| crystal | space group | system | method | remark | result | measured |
|---|---|---|---|---|---|---|
| BiC4O6Sb | Cm | - | rVV10 | - | heat of formation -1.0 eV atom⁻¹ | - |
| Cd3S4Te2Zn3 | P3m1 | - | PET-OMat-S (machine-learned potential) | - | volume 26 Å3/atom | - |
| AlFe3 | Fm-3m | biaxially strained by +3.6% in the (111) plane | r²SCAN | - | cell parameter a 5.893 Å; density 6.326 g/cm^3; average distance from each atom to its closest neighbor 2.454 Å; shortest bond length from Fe to its first coordination sphere 2.448 Å; maximum first-shell bond length around iron 2.585 Å; strain perpendicular to the (111) plane -1.889 % | unstrained AlFe3 (Fm-3m): a = 5.79 Å (295 K, room-temperature experimental value quoted from earlier work); unstrained AlFe3 (Fm-3m): density = 6.7 g/cm³ |
| O4SnZr | P21/c | - | r²SCAN | - | arithmetic mean of the Voigt and Reuss shear moduli 95.97 GPa; E_Hill 249.9 GPa; isotropic Poisson ratio (VRH) 0.302; v_L (polycrystal) 7.482 km/s; transverse acoustic velocity v_T in polycrystalline form 3.985 km/s | - |
| ordered Cd0.25Mg0.25Zn0.5Te | I-4 | - | PET-OMat-S (machine-learned potential) | - | C44 23.23 GPa; isotropic Poisson ratio (VRH) 0.304; v_L (polycrystal) 3.483 km/s; transverse acoustic velocity v_T in polycrystalline form 1.850 km/s; θ_D from elastic constants 193.1 K | - |
| AgSr2 | I4/mcm | - | HSE | - | heat of formation -0.2 eV atom⁻¹ | - |
| BGaNP | P3m1 | biaxially strained by -1.2% in the (0001) plane | optB88-vdW | - | calculated E_g (direct) 0.648 eV | - |
| Pb3S2Se | I4/mmm | at 1 gigapascals | GGA-PBEsol | - | frequency of the lowest Γ-point optical mode (negative values denote imaginary frequencies) 31.49 cm-1 | - |
| As2Se3 | C2/m | [010] axis strained uniaxially by -0.5% | rVV10 | - | volume 25 Å3/atom | unstrained As2Se3 (C2/m): volume = 23.13 Å³/atom (diffraction) |
| Heusler AlPd2Zr | - | biaxially strained by +1% in the (001) plane | HSE | without LO-TO splitting | ω_max(Γ) 250 cm-1 | - |
| Al2As3Ga3N2 | I-4m2 | - | PET-MAD-S 1.6 (machine-learned potential) | without LO-TO splitting | ω_max(Γ) 554 cm-1 | - |
| ordered Mo0.625W0.375 | P4/mmm | at the lattice parameters of Ta5W3 | r²SCAN | - | ρ_ph(300 K) in the ab plane 8.514 μΩ·cm; ρ_c (phonon-limited, 300 K) 9.561 μΩ·cm; electron-phonon coupling parameter 0.380; electron mean free path at 300 K 11.55 nm | - |
| ordered CsNa1.5Li0.5Sb0.5As0.5 | Pm | - | GGA-PBEsol | - | directionally averaged hole effective mass (harmonic mean) 0.824 mₑ; arithmetic mean of the Voigt and Reuss shear moduli 7.01 GPa; E_Hill 18.04 GPa; isotropic Poisson ratio (VRH) 0.287; v_L (polycrystal) 2.666 km/s | - |
| Ti4C3N | Pm-3m | - | r²SCAN | - | ρ(300 K) 15 μΩ·cm | - |
| PtSnTe6Ti | P3m1 | - | HSE06+D3(BJ) | - | frequency of the lowest Γ-point optical mode (negative values denote imaginary frequencies) 28.87 cm-1 | - |
| Cu2GeSiSr | I4mm | at the lattice parameters of SrAg2GeSi | r²SCAN+D3(BJ) | - | density of states within about 0.2 eV of the Fermi energy 0.352 states/eV per atom | - |
| Mo2SSe2Te | P3m1 | - | r²SCAN+rVV10 | - | frequency of the lowest Γ-point optical mode (negative values denote imaginary frequencies) 25.33 cm-1 | - |
| CaLaPt4 | F-43m | - | GGA-PBEsol | - | calculated band gap 0.0 eV | - |
| Pt2S2Se4Ta | P3m1 | - | rVV10 | - | bulk elastic modulus 45 GPa | - |
| As5B3GaIn | Cm | - | GGA-PBEsol | - | volume 18 Å3/atom | - |
| AlCo3Zr2 | R-3m | - | PET-OMat-S (machine-learned potential) | - | C44 50.59 GPa; isotropic Poisson ratio (VRH) 0.295; v_L (polycrystal) 5.926 km/s; transverse acoustic velocity v_T in polycrystalline form 3.193 km/s; θ_D from elastic constants 436.2 K | - |
| CaAg2In | Fm-3m | at 3 GPa | N12-SX | - | calculated band gap 0.0 eV | - |
| TiO2-II | Pbcn | -1.5% biaxial strain in the (001) plane, other dimensions held | GGA-PBEsol | - | frequency of the lowest Γ-point optical mode (negative values denote imaginary frequencies) 157.4 cm-1; ε_∞ (isotropic average) 7.441; directionally averaged long-wavelength refractive index 2.728 | unstrained TiO2 (phase not stated): refractive index = 2.9 (at 488 nm, 298 K); unstrained TiO2 (rutile, P42/mnm): electronic permittivity = 7 |
| MnPtNi4 | Cmmm | -1.5% uniaxial strain along [100] | r²SCAN | - | net magnetization 1.2 Bohr magnetons per atom | - |
| MoO12Tl6 | R-3 | - | GGA-PBEsol | without LO-TO splitting | ω_max(Γ) 743 cm-1 | - |
| CaI6MgV | P312 | (0001) in-plane biaxial strain of +2%, no out-of-plane cell relaxation | HSE06+D3 | - | calculated band gap 4.0 eV | - |
| Pb4SeSnTe4 | C2/m | - | optB88-vdW | doubtful | CBM effective mass 0.13 mₑ | - |
| B7NAs6 | R3 | - | r²SCAN | - | heat of formation -0.1 eV atom⁻¹ | - |
| antiperovskite Co3InN | - | - | GGA-PBEsol | - | heat of formation -0.1 eV atom⁻¹ | - |
| AlNi6Zr | P4/mmm | - | GGA-PBEsol | - | C33 262.3 GPa; C44 126.5 GPa; isotropic Poisson ratio (VRH) 0.305; v_L (polycrystal) 6.172 km/s; transverse acoustic velocity v_T in polycrystalline form 3.271 km/s; θ_D from elastic constants 478.9 K | - |
| Nb3S8Sn | P-3m1 | - | rVV10 | - | density of states within about 0.4 eV of the Fermi energy 0.458 states/eV per atom; arithmetic mean of the Voigt and Reuss shear moduli 26.81 GPa; E_Hill 65.56 GPa; C11 127.5 GPa; C12 19.93 GPa; C13 13.81 GPa | - |
| IrSiZr | Pnma | - | HLE17 | - | density of states within about 0.4 eV of the Fermi energy 0.616 states/eV per atom | - |